When monoclinic Ba<sub>7</sub>CaGa<sub>32</sub>O<sub>56</sub> (C2) is calculated with r2SCAN, the energy of formation is -2.29 eV/atom. When a (0001)-oriented rhombohedral Cs<sub>2</sub>AgIn<sub>3</sub>F<sub>12</sub> surface (R-3m) (atoms: as cut) is calculated with band alignment in G0W0 (on r2SCAN's bands), the ionisation energy by G0W0 is 7.39 eV and the electron affinity by G0W0 is 1.59 eV. When monoclinic YIn<sub>7</sub>Se<sub>20</sub> (Cm) is calculated with r2SCAN+rVV10, the volume is 27.9 Å³/atom. We ran r2SCAN on Sr6In2O (Fm-3m) and found that its largest atomic moment is 0.09 μB, its magnetisation is 0.05 T and its size of the spin polarisation at Fermi level is 28 %. When tetragonal CrCd<sub>4</sub>In<sub>7</sub>Sn<sub>4</sub>As<sub>16</sub> (I-4) is calculated with r2SCANh, the energy of formation is -0.28 eV/atom. When orthorhombic VB (Pnma) is calculated with r2SCAN, the shear modulus is 251 GPa and the Young's modulus is 583 GPa. We ran r2SCAN on cubic Ti<sub>6</sub>AlSb (Pm-3) and found that its density is 5.14 g/cm³, its energy above competing phases is 27 meV/atom, its cohesive energy is 4.62 eV/atom and its states at Fermi level is 0.66 per eV per atom. We ran r2SCAN on CdAl2O4 (R3m) (no spin) and found that its computed least direct gap is 3.26 eV. We ran r2SCAN on orthorhombic Ca<sub>3</sub>PbSe<sub>4</sub> (Pmmm) and found that its density is 4.92 g/cm³, its energy above competing phases is 15 meV/atom and its cohesive energy is 4.29 eV/atom. We ran HSE06 on lithium niobate-type FeTiO<sub>3</sub> (remark: the magnetic order is undecided) and found that its net moment is 0.00 μB/atom. We ran r2SCAN, against HSE06's band edges on As on Ge's site in Sr2GeO4 (Pna21) and found that its defect's donor level, below the conduction-band bottom is 1.51 eV, its defect's acceptor level, above the valence-band top is 3.96 eV and its defect's deepest level, from the nearer band edge is 1.51 eV. When trigonal Zn<sub>4</sub>Ta<sub>2</sub>O<sub>9</sub> (P-3c1) is calculated with r2SCAN, the energy of formation is -2.30 eV/atom. We ran a fit to the RPA's screening (on r2SCAN's bands) on monoclinic LaSbS<sub>3</sub> (P2<sub>1</sub>/c) and found that its inverse range of the screening is 1.26 Å⁻¹. In experiments on CoTiO3 (R-3), the volume is 10.27 Å³/atom (diffraction). When ilmenite CoTiO<sub>3</sub> is calculated with r2SCAN+U, the volume is 10.3 Å³/atom. We ran r2SCAN, against HSE06's band edges on interstitial nitrogen (N<sub>i</sub>) in rhombohedral MgZrO<sub>3</sub> (R3c) and found that its defect's donor level, below the conduction-band bottom is 4.03 eV, its defect's acceptor level, above the valence-band top is 3.32 eV and its defect's deepest level, from the nearer band edge is 3.14 eV. When a neutral hafnium vacancy defect (VHf) in cubic HfOS (P2<sub>1</sub>3) (in the hafnium-rich limit) is calculated with r2SCAN, the defect formation energy is 11.68 eV. As measured, V5Si3 (I4/mcm) has a density of 5.27 g/cm³. We ran r2SCAN on V5Si3 (I4/mcm) and found that its density is 5.48 g/cm³, its energy above competing phases is -74 meV/atom, its cohesive energy is 5.28 eV/atom and its states at Fermi level is 0.58 per eV per atom. We ran HSEsol on monoclinic PbMg<sub>16</sub>Cd<sub>7</sub>Te<sub>8</sub>Se<sub>16</sub> (Pm) and found that its energy of formation is -1.06 eV/atom. When orthorhombic NaNi<sub>5</sub>Ge<sub>3</sub> (Cmcm) is calculated with r2SCAN, the shear modulus is 43 GPa and the Young's modulus is 116 GPa. We ran r2SCAN+rVV10 on hexagonal Sr<sub>4</sub>Mg<sub>3</sub>Ga<sub>5</sub> (P6<sub>3</sub>/mmc) and found that its bulk modulus is 38 GPa. We ran r2SCANh on monoclinic Ba<sub>2</sub>Sn<sub>3</sub>O<sub>8</sub> (C2/m) and found that its volume is 16.1 Å³/atom. When a (100)-oriented monoclinic CuSbTe surface (C2/m) is calculated with RPBE, the adsorption energy of O by RPBE is 1.44 eV. We ran the study of a defect (r2SCAN, against HSE06's band edges) on interstitial magnesium (Mg<sub>i</sub>) in monoclinic Y<sub>4</sub>C<sub>7</sub> (P2<sub>1</sub>/c) and found that its defect's formation energy in mid-gap, under the growth that favours it is 1.61 eV and its interstitial's formation energy in mid-gap, from its element is 1.61 eV. When orthorhombic AlSiP<sub>3</sub> (Pnma) is calculated with r2SCAN+rVV10, the shear modulus is 69 GPa and the Young's modulus is 167 GPa.